Computed values

When Nb$_7$Fe$_6$C$_8$ in #175 is calculated with PBE, the cell parameter a is 9.566 Å and the c lattice constant is 2.996 Å.
When berthierite (FeSb2S4) in Pnma (-1.2% biaxial strain in the (001) plane) is calculated with r2SCAN, the cell parameter a is 11.16 Å, the cell length b is 3.600 Å, the c lattice constant is 13.99 Å, the mass density is 5.052 g cm⁻³, the avg. NN distance r$_{NN}$ is 2.361 Å and the distance from iron to the closest atom in its first coordination shell is 2.250 Å. In experiments on FeSb2S4 (Pnma), a = 11.401, b = 3.758, c = 14.148 Å (diffraction, on the paper's own axes). In experiments on unstrained FeSb2S4 (berthierite, Pnma), the density is 4.64 g/cm³.
We ran LDA on OsCoSb$_4$ in #10 (-1% biaxial strain in the (001) plane) and found that its cell parameter a is 5.684 Å, its cell length b is 3.210 Å, its c lattice constant is 6.519 Å, its mass density is 10.28 g cm⁻³, its avg. NN distance r$_{NN}$ is 2.516 Å and its distance from antimony to the closest atom in its first coordination shell is 2.488 Å.
We ran PBEsol on MgSnN$_2$ in #156 and found that its cell parameter a is 3.420 Å, its c lattice constant is 5.543 Å, its mass density is 5.058 g cm⁻³, its avg. NN distance r$_{NN}$ is 2.047 Å, its distance from magnesium to the closest atom in its first coordination shell is 2.062 Å and its longest center-to-vertex distance in the Mg coordination polyhedron is 2.142 Å.
When CoNiGe$_2$ in #26 (+1% uniaxial strain along [010]) is calculated with LDA, the cell parameter a is 3.320 Å, the cell length b is 5.852 Å, the c lattice constant is 5.186 Å, the mass density is 8.664 g cm⁻³, the avg. NN distance r$_{NN}$ is 2.292 Å and the distance from cobalt to the closest atom in its first coordination shell is 2.286 Å.
When SrTi2HfO6 in P4/mmm is calculated with r2SCAN, the cell parameter a is 3.882 Å, the c lattice constant is 7.643 Å, the mass density is 6.601 g cm⁻³ and the avg. NN distance r$_{NN}$ is 2.062 Å.
When ZrSnSe$_4$ in #12 is calculated with r²SCAN+D3(BJ), the cell parameter a is 13.89 Å, the cell length b is 3.795 Å, the c lattice constant is 6.689 Å, the mass density is 5.575 g cm⁻³, the avg. NN distance r$_{NN}$ is 2.691 Å and the conventional unit cell angle β is 117.3 degrees.
When NbWTa2S3Te3Se2 in P3m1 (-2% biaxial strain in the (0001) plane) is calculated with rVV10, the cell parameter a is 3.427 Å, the c lattice constant is 26.59 Å, the mass density is 7.831 g cm⁻³, the avg. NN distance r$_{NN}$ is 2.605 Å, the distance from tungsten to the closest atom in its first coordination shell is 2.580 Å and the longest center-to-vertex distance in the W coordination polyhedron is 2.751 Å.
When ordered Ba$_{0.5}$Sr$_{0.5}$TiO$_3$ in #123 (+0.75% biaxial strain in the (001) plane) is calculated with LDA, the cell parameter a is 5.571 Å, the c lattice constant is 3.885 Å, the mass density is 5.739 g cm⁻³, the avg. NN distance r$_{NN}$ is 2.118 Å, the distance from strontium to the closest atom in its first coordination shell is 2.742 Å and the longest center-to-vertex distance in the Sr coordination polyhedron is 2.785 Å.
We ran PBE+U on Bi$_3$MnNbO$_9$ in #4 and found that its cell parameter a is 5.438 Å, its cell length b is 5.495 Å, its c lattice constant is 12.92 Å and its conventional unit cell angle β is 100.9 degrees.
We ran PBEsol on PX-phase PbTiO$_3$ (+1% biaxial strain in the (001) plane) and found that its cell parameter a is 12.51 Å, its c lattice constant is 3.754 Å, its mass density is 6.851 g cm⁻³, its avg. NN distance r$_{NN}$ is 1.917 Å, its distance from titanium to the closest atom in its first coordination shell is 1.772 Å and its longest center-to-vertex distance in the Ti coordination polyhedron is 1.943 Å. In experiments on unstrained PbTiO3 (macedonite, tetragonal, P4mm), the density is 7.82 g/cm³ (natural mineral). In experiments on unstrained PbTiO3 (I4/m), a = 12.385, c = 3.82 Å (293 K, diffraction).
We ran PBEsol on LaGaO3 in Pm-3m and found that its cell parameter a is 3.866 Å, its mass density is 7.374 g cm⁻³ and its avg. NN distance r$_{NN}$ is 2.093 Å. Experiment gives LaGaO3 (perovskite, Pnma) a density of 7.208 g/cm³ (from unit-cell volume).
We ran PBE on FePt$_6$C$_3$ in #8 and found that its cell parameter a is 13.33 Å, its cell length b is 7.747 Å, its c lattice constant is 5.151 Å and its conventional unit cell angle β is 90.20 degrees.
We ran PBEsol on K3BiO3 in P213 (-2.25% biaxial strain in the (111) plane) and found that its cell parameter a is 8.277 Å, its mass density is 4.389 g cm⁻³, its avg. NN distance r$_{NN}$ is 2.318 Å, its distance from oxygen to the closest atom in its first coordination shell is 2.060 Å, its longest center-to-vertex distance in the O coordination polyhedron is 2.068 Å and its perpendicular strain ε$_⊥$ along the (111) normal is 1.963 %.
When HfSnSi$_2$O$_8$ in #119 is calculated with PBEsol, the cell parameter a is 6.541 Å, the c lattice constant is 6.014 Å, the mass density is 6.213 g cm⁻³ and the avg. NN distance r$_{NN}$ is 1.713 Å.
When SnSb$_2$S$_2$Te$_2$ in #160 (+1.2% biaxial strain in the (0001) plane) is calculated with rev-vdW-DF2, the cell parameter a is 4.210 Å, the c lattice constant is 38.72 Å, the mass density is 5.712 g cm⁻³, the avg. NN distance r$_{NN}$ is 2.882 Å, the distance from sulfur to the closest atom in its first coordination shell is 2.756 Å and the longest center-to-vertex distance in the S coordination polyhedron is 3.154 Å.
When LiZn in Fd-3m is calculated with LDA, the cell parameter a is 5.949 Å, the mass density is 4.564 g cm⁻³, the avg. NN distance r$_{NN}$ is 2.576 Å and the shortest interatomic distance involving Zn is 2.576 Å. Experiment gives it a = 6.222 Å (NaTl type (B32)).
We ran PBEsol on ordered Sn$_{0.5}$Ge$_{0.5}$Te in #160 (+2% biaxial strain in the (0001) plane) and found that its cell parameter a is 4.381 Å, its c lattice constant is 42.13 Å, its mass density is 6.352 g cm⁻³, its avg. NN distance r$_{NN}$ is 2.981 Å, its distance from tellurium to the closest atom in its first coordination shell is 2.916 Å and its longest center-to-vertex distance in the Te coordination polyhedron is 3.257 Å.
When rocksalt MgO (at 9 GPa) is calculated with r2SCAN, the cell parameter a is 4.129 Å, the mass density is 3.803 g cm⁻³, the avg. NN distance r$_{NN}$ is 2.064 Å, the distance from oxygen to the closest atom in its first coordination shell is 2.064 Å, the longest center-to-vertex distance in the O coordination polyhedron is 2.064 Å and the volume strain ε$_V$ is -4.636 %. As measured, MgO (fcc, Fm-3m) at ambient pressure has a = 4.2 Å. As measured, MgO (magnesia, Fm-3m) at ambient pressure has a density of 3.58 g/cm³.
We ran PBEsol on InTe in #140 and found that its cell parameter a is 8.332 Å, its c lattice constant is 7.051 Å, its mass density is 6.579 g cm⁻³, its avg. NN distance r$_{NN}$ is 2.998 Å, its distance from tellurium to the closest atom in its first coordination shell is 2.828 Å and its longest center-to-vertex distance in the Te coordination polyhedron is 2.828 Å. In the lab, InTe (I4/mcm) shows a = 8.42, c = 7.12 Å (TlSe type (B37)) and a density of 6.29 g/cm³ (298 K).
When Mo$_2$MnSi in #225 is calculated with PBEsol (remark: not the ground state), the cell parameter a is 6.001 Å, the mass density is 8.451 g cm⁻³ and the avg. NN distance r$_{NN}$ is 2.598 Å.
We ran r2SCAN on ordered InP$_{0.25}$As$_{0.75}$ in #215 (-0.8% uniaxial strain along [111]) and found that its cell parameter a is 6.048 Å, its mass density is 5.367 g cm⁻³, its avg. NN distance r$_{NN}$ is 2.595 Å, its distance from phosphorus to the closest atom in its first coordination shell is 2.571 Å, its longest center-to-vertex distance in the P coordination polyhedron is 2.578 Å and its average transverse strain is 0.186 %.
We ran PBEsol on coloradoite (HgTe) and found that its cell parameter a is 6.517 Å, its mass density is 7.874 g cm⁻³ and its avg. NN distance r$_{NN}$ is 2.822 Å. As measured, it has a = 6.47 Å (diffraction) and a density of 8.079 g/cm³ (single crystal, 290 K).
When ordered Cd$_{0.2}$Mg$_{0.8}$O in #119 (-1.6% biaxial strain in the (001) plane) is calculated with PBEsol, the cell parameter a is 3.245 Å, the c lattice constant is 23.94 Å, the mass density is 3.815 g cm⁻³, the avg. NN distance r$_{NN}$ is 1.995 Å, the distance from cadmium to the closest atom in its first coordination shell is 2.184 Å and the longest center-to-vertex distance in the Cd coordination polyhedron is 2.184 Å.